DFT results

## orthorhombic BeCdZn$_{2}$S$_{4}$ (Amm2)
DFT-r2SCAN results
density: 4.023 g/cm³
mean distance to the nearest neighbour: 2.253 Å
lattice constant a: 3.798 Å
lattice constant b: 7.688 Å
lattice constant c: 10.76 Å
mean distance from the Be site to its 4 nearest neighbours: 2.214 Å

## anti-NiAs-type niobium mononitride, at 2.5 GPa
DFT-r2SCAN results
elastic Debye temperature: 767.5 K
experiment: NbN (phase not stated) at ambient pressure: Debye temperature 309 K

## rhombohedral RuAlCl$_{6}$ (R-3m), +2% uniaxial strain along [0001]
r²SCAN+rVV10 results
remark: not the ground state
lattice constant a: 11.84 Å
lattice constant c: 6.029 Å
density: 2.320 g/cm³
mean distance to the nearest neighbour: 2.339 Å
shortest distance from Cl to its first shell of neighbours: 2.335 Å
longest distance from Cl to its first shell of neighbours: 2.367 Å

## cubic germanium diphosphide (Pa-3)
LDA (VWN) results
density of states within about 0.4 eV of the Fermi level: 0.275 states/eV per atom

## orthorhombic KPH$_{2}$ (Imm2)
DFT-HSE06 results
lowest optical phonon at the zone centre (negative if imaginary): 95.44 cm⁻¹

## orthorhombic WMoRhCu (Pmmm)
MACE-MPA-0 (machine-learned potential) results
volume: 14 Å³ per atom

## rhombohedral ordered GeS$_{0.25}$Se$_{0.25}$Te$_{0.5}$ (R3m)
EV93 results
hole mass (harmonic mean over directions): 0.369 m_e

## tetragonal ordered GaMo$_{0.5}$W$_{0.5}$O$_{4}$F (P-4m2), -0.8% uniaxial strain along [100]
DSH results
calculated smallest direct gap: 6.809 eV

## Pb3SnS4 (R-3m), on the lattice of Pb3SnSe4
DFT-r2SCAN results
mean distance to the nearest neighbour: 3.062 Å
mean distance from the S site to its 6 nearest neighbours: 3.070 Å

## orthorhombic K$_{3}$F$_{2}$Br (Immm)
DFT (LDA) results
mean electronic relative permittivity: 2.276
long-wavelength refractive index (mean over directions): 1.509

## Ag2BiAsO6 (C2), -1.2% uniaxial strain along [100]
PET-OMat-S (machine-learned potential) results
lowest optical phonon at the zone centre (negative if imaginary): 57.88 cm⁻¹

## orthorhombic cobalt monoboride (Pnma), -1.6% biaxial strain in the (001) plane
rev-vdW-DF2 results
volume: 8 Å³ per atom
experiment: unstrained CoB (Pnma): volume 7.86 Å³/atom (diffraction)

## rhombohedral BaCuSi$_{2}$ (R-3m)
DFT-PBEsol results
density of states within about 0.2 eV of the Fermi level: 0.358 states/eV per atom
shear modulus (Hill average): 35.40 GPa
Young's modulus (Hill average): 91.12 GPa
elastic constant C11: 127.6 GPa
elastic constant C12: 55.92 GPa
elastic constant C13: 42.29 GPa

## TiNbNi (Ima2)
DFT-r2SCAN results
formation energy: -0.2 eV per atom

## Zr3GeO8 (Pmmm)
BEEF-vdW results
bulk modulus: 187 GPa

## Heusler MnCo$_{2}$Sn, +1.12% shear strain between [110] and [001]
PET-OMat-S (machine-learned potential) results
energy relative to the unstrained cell: 0.592 meV/atom
shear stress: 1.247 GPa

## AgHg2InS4 (I-42m), +3% uniaxial strain along [001]
DFT-r2SCAN results
energy relative to the unstrained cell: 1.718 meV/atom
uniaxial stress, positive in tension: 0.751 GPa

## trigonal CdHg$_{2}$STe$_{2}$ (P3m1), on the lattice of MgHg2STe2
DFT-r2SCAN results
mean distance to the nearest neighbour: 2.683 Å
mean distance from the Cd site to its 4 nearest neighbours: 2.683 Å

## trigonal In$_{3}$NPSb (P3m1)
DFT-PBEsol results
remark: doubtful
Drude plasma energy (along c): 1.298 eV

## tetragonal ZrCuGeSi (P4/nmm)
DFT-r2SCAN results
density: 6.627 g/cm³
mean distance to the nearest neighbour: 2.554 Å
lattice constant a: 3.744 Å
lattice constant c: 9.132 Å
mean distance from the Zr site to its 12 nearest neighbours: 2.899 Å

## tetragonal SrPtZn$_{2}$Si (I4mm)
rMS-RPBEl results
density of states within about 0.2 eV of the Fermi level: 0.336 states/eV per atom

## tetragonal WNiCu$_{2}$ (P4mm)
MACE-MPA-0 (machine-learned potential) results
remark: without LO-TO splitting
highest zone-center phonon frequency: 225 cm⁻¹

## monoclinic Li$_{4}$Sr$_{3}$Sn$_{2}$N$_{6}$ (C2/m)
DFT-r2SCAN results
volume: 15 Å³ per atom

## FeInAl2 (I4/mmm)
PBEsol+DMFT results
largest lasting moment of a d shell in the paramagnet: 0.645 μB
largest instantaneous moment of a d shell: 1.808 μB
mass enhancement of the quasiparticles: 1.661

## monoclinic Cs$_{4}$AuCuAs$_{2}$ (C2/m), at 6 GPa
DFT-PBEsol results
remark: doubtful
mean electronic relative permittivity: 9.965
long-wavelength refractive index (mean over directions): 3.157

## rhombohedral germanium monotelluride
DFT-PBEsol results
calculated band gap: 0.3 eV
experiment: optical gap 0.8 eV (crystalline, approximate absorption edge, probably Burstein-shifted above the true gap)

## cubic dicalcium stannide, +2% uniaxial strain along [001], other dimensions held
DFT-r2SCAN results
mean distance to the nearest neighbour: 3.293 Å
shortest distance from Ca to its first shell of neighbours: 3.293 Å
longest distance from Ca to its first shell of neighbours: 3.293 Å

## chalcopyrite ZGP
PET-OMAD-S+D3(BJ) (machine-learned potential) results
volume: 19 Å³ per atom
experiment: volume 20.05 Å³/atom (diffraction)

## scheelite-type yttrium vanadate
SG4 results
calculated band gap: 2.7 eV
experiment: YVO4 (I41/amd): band gap 3.5 eV (host of activated phosphor)

## Ba4Se3SI4 (C2)
DFT-r2SCAN results
formation energy: -1.9 eV per atom

## orthorhombic Si$_{2}$CN$_{4}$ (Aea2), -2.4% uniaxial strain along [100]
HISS results
lowest optical phonon at the zone centre (negative if imaginary): 106.1 cm⁻¹

## trigonal tin(II) selenide (P3m1), on the lattice of SnS
r²SCAN+rVV10 results
mean distance to the nearest neighbour: 2.706 Å
mean distance from the Se site to its 3 nearest neighbours: 2.706 Å